{"formula": "cubic V-Co compound VCo", "sg": "Fd3̄m, #227", "xc": "DFT (r2SCAN)", "net magnetization [μ_B/atom]": 0.88}
{"formula": "tetragonal magnesium mercury zinc oxide Mg₁₄HgZnO₁₆", "sg": "P4/mmm, #123", "xc": "hybrid DFT (HSE06)", "net magnetization [μ_B/atom]": 0.00}
{"formula": "monoclinic Ho₄BBr₅", "sg": "C2/m, #12", "xc": "r2SCAN+rVV10", "remark": "4f moments left out", "net magnetization [μ_B/atom]": 0.00}
{"formula": "hexagonal Ti₄GeN₃", "sg": "P6₃/mmc, #194", "xc": "DFT (r2SCAN)", "net magnetization [μ_B/atom]": 0.00}
{"formula": "tetragonal yttrium scandium antimonide YScSb", "sg": "P4/nmm, #129", "xc": "r2SCAN+rVV10", "remark": "the magnetic order is undecided", "net magnetization [μ_B/atom]": 0.11}
{"formula": "rhombohedral magnesium ruthenium oxide Mg₃RuO₆", "sg": "R3̄, #148", "xc": "DFT (r2SCAN)", "net magnetization [μ_B/atom]": 0.20}
{"formula": "R-Nb2O5", "sg": "C2/m", "xc": "r2SCAN0", "net magnetization [μ_B/atom]": 0.00}
{"formula": "orthorhombic lead titanium oxide Pb₁₅TiO₁₇", "sg": "Pmm2, #25", "xc": "r2SCAN+rVV10", "net magnetization [μ_B/atom]": 0.00}
{"formula": "hexagonal scandium niobium boride ScNb₂B₆", "sg": "P6/mmm, #191", "xc": "DFT (r2SCAN)", "net magnetization [μ_B/atom]": 0.00}
{"formula": "Al2TiO5", "sg": "Pnma", "xc": "DFT (r2SCAN)", "net magnetization [μ_B/atom]": 0.00}
{"formula": "cubic magnesium polonide", "sg": "F4̄3m, #216", "xc": "DFT (r2SCAN)", "net magnetization [μ_B/atom]": 0.00}
{"formula": "tetragonal praseodymium aluminum germanide PrAlGe", "sg": "I4₁md, #109", "xc": "DFT (r2SCAN)", "remark": "4f moments left out", "net magnetization [μ_B/atom]": 0.00, "measured": "net moment 0.767 μB/atom (along c, at a low temperature, from the magnetisation, on a single crystal)"}
{"formula": "tetragonal In₂GeSe", "sg": "I4̄2d, #122", "xc": "hybrid DFT (HSE06)", "net magnetization [μ_B/atom]": 0.00}
{"formula": "Zn", "sg": "Fm-3m", "xc": "DFT (r2SCAN)", "net magnetization [μ_B/atom]": 0.00}
{"formula": "rhombohedral nickel vanadium fluoride NiVF₆", "sg": "R3̄, #148", "xc": "DFT (r2SCAN)", "net magnetization [μ_B/atom]": 0.00}
{"formula": "monoclinic Ag₂SiS₃", "sg": "P2₁/c, #14", "xc": "hybrid DFT (HSE06)", "net magnetization [μ_B/atom]": 0.00}